Calculated properties

| compound | space group | functional | remark | result | measured |
|---|---|---|---|---|---|
| BeTc2 | I4/mmm, No. 139 | r²SCAN | - | atomic volume 12.3 A^3/atom | - |
| NbBiRa2O6 | I4/m, No. 87 | r²SCAN | - | total magnetic moment per atom 0.00 μ_B/atom | - |
| ZnCdSr2O4 | P21/m, No. 11 | HSE | - | computed direct band gap 2.88 eV; density 5.99 g/cm³; energy above the convex hull of competing phases 6 meV per atom | - |
| YRe2SiC | Cmcm | r2SCAN, for the best-conducting or the mean polarisation | above a zero of ε1 at 1.43 eV that is too damped to count | first plasmon energy Ep (best-conducting or mean polarisation) 19.42 eV | - |
| ScKSeS | R3m, No. 160 | r2SCAN+rVV10 | - | formation energy -1.97 eV atom⁻¹ | - |
| RhCaGeH | P4/nmm, No. 129 | GGA-PBEsol | - | minimum eigenvalue of the electron-phonon resistivity tensor ρe-ph at 300 K 16.36 uOhm cm; ratio of the largest to the smallest principal resistivity 2.21; phonon-limited electrical resistivity at 77 K from the Ziman formula 2.99 uOhm cm; temperature coefficient of the phonon-limited resistivity at 300 K 0.38 % per K; τ_Drude(300 K) 23.5 fs; PBEsol plasma energy 3.22 eV | - |
| AgRb2AsCl6 | Fm-3m, No. 225 | HSE | - | computed energy gap 1.98 eV | - |
| ZrCaN2 | R-3m, No. 166 | DD-r2SCANH with spin-orbit coupling | - | computed energy gap 1.49 eV | - |
| Cu2YbSi2 | I4/mmm, No. 139 | r²SCAN | - | total magnetic moment per atom 0.00 μ_B/atom | - |
| PbBa2TeO6 | R-3, No. 148 | r²SCAN | - | total magnetic moment per atom 0.00 μ_B/atom | - |
| AlGaF6 | Imma, No. 74 | r2SCAN+rVV10 | - | static dielectric constant ε0 3.9 | - |
| Tm2S3 | Pnma, No. 62 | r²SCAN | - | atomic volume 20.6 A^3/atom | Tm2S3 (R-3c): volume 24.11 Å³/atom (diffraction) |
| Nb3LiK4O10 | Cm, No. 8 | r²SCAN | - | computed energy gap 3.74 eV | - |
| half-Heusler IrHfSb | F-43m, No. 216 | r2SCAN+rVV10 | - | electron effective mass for density of states calculations 0.26 m0; lightest principal electron mass 0.29 m0; effective electron mass mn* in the direction of largest mass 0.29 m0; CB to CB+1 separation ΔE at the CBM k-point 1.77 eV; hole density-of-states effective mass 2.01 m0; smallest principal effective mass of holes 0.51 m0 | - |
| V2Cu5NaS8 | I-4m2, No. 119 | r²SCAN | - | atomic volume 21.5 A^3/atom | - |
| CsAuS | Cmcm | G0W0@r2SCAN | - | offset of the lowest direct bandgap above the fundamental bandgap in one-shot GW before excitonic corrections 0.25 eV | - |
| InScTl2Cl6 | Fm-3m, No. 225 | r²SCAN | - | density 4.07 g/cm³; cohesive energy per atom 3.44 eV atom⁻¹ | - |
| LiNa2F3 | C2/m, No. 12 | r²SCAN | - | total magnetic moment per atom 0.00 μ_B/atom | - |
| NaSnCl3 | R3c | HSE | - | atomic volume 31.5 A^3/atom | - |
| BiSrI | P4/nmm, No. 129 | GGA-PBEsol | - | formation energy -1.20 eV atom⁻¹ | - |
| Ag2SiP2 | Ibam, No. 72 | HSE | - | computed direct band gap 1.00 eV | - |
| CdMg2Cl6 | P-31m, No. 162 | HSE | - | computed direct band gap 5.84 eV | - |
| α-GaGeTe | - | r2SCAN+rVV10 | - | wavenumber of the lowest optical phonon at the Γ point 40 cm⁻¹; frequency of the highest optical mode at the Γ point (LO–TO splitting included) 296 cm⁻¹ | - |
| SnPd6MgB | P42/mmc, No. 131 | r²SCAN | - | total magnetic moment per atom 0.00 μ_B/atom | - |